Crystal & Space group & System & Functional & Remark & Result & measured \\
\hline
In₃Te₂SeS & P1̄ & - & r²SCAN & - & average distance from Se to its 5 nearest neighbors 2.865 Å & - \\
Y₂MnZrS₆ & R3 & neutral Zr antisite on the Y site (Zr_Y) (site 2 of 2), 30-atom supercell & PBEsol+DMFT & - & largest long-lived d-shell local moment in the paramagnetic state 4.753 Bohr magnetons; largest equal-time local magnetic moment of any d shell 4.780 Bohr magnetons & - \\
AlB2-type HfB₂ & P6/mmm & Br substitutional on B (Br_B), substituted fraction x = 1/16 & r2SCAN+SOC & - & substitution energy 9.97 eV & - \\
WTi2VC4 & R3m & (11-20) surface, 7.5 Å film & r²SCAN & - & E_vac − E_F 4.03 eV & - \\
HgWO₄ & C2/c & N substitutional on O (N_O) (4-fold site), substituted fraction x = 1/16 & CAM-B3LYP & - & calculated largest gap near E_F 5.461 eV; calculated energy separation between the highest filled and lowest empty states 5.461 eV; total spin moment m_s of the cell 1 Bohr magnetons; largest local magnetic moment (spin contribution) 0.730 Bohr magnetons & - \\
Ru₃Rh₄Co₇ & P3m1 & Mn substitutional on Co (Mn_Co) (site 1 of 7), x_Mn = 4.76% & GGA-PBEsol & - & lattice constant a 2.617 Å; unit-cell parameter c 28.59 Å; doped-site bond distance d_avg, averaged over the 12 nearest neighbours 2.533 Å; volume change per atom 0.154 % & - \\
Y2Pt3Cu & P63/mmc & Ta substituting for Y, 1 in 12 & HSE & - & substitution energy 2.90 eV & - \\
Mo₂RuTe₄ & P1̄ & - & GGA-PBEsol & - & bulk elastic modulus 45 GPa & - \\
Au₃In₄Bi₃ & P3m1 & (112̄0) face, film thickness 4.4 Å & HSE12 & doubtful & CBM depth below vacuum 3.85 eV & - \\
MgVCo₂ & P4/mmm & (110) face, film thickness 6.1 Å & GGA-PBEsol & - & E_surf 2.08 J m-2 & - \\
GdCu₂Si₂ & I4/mmm & - & MACE-MPA-0 (machine-learned potential) & - & volume per atom 16.2 Å³/atom & volume 15.37 Å³/atom (diffraction) \\
Y₃RhAl₃Sn₂ & P6̄2m & (101̄0) face, film thickness 12.4 Å & r2SCAN+SOC & - & DOS near E_F (about ±0.2 eV) 0.428 states/eV per atom & - \\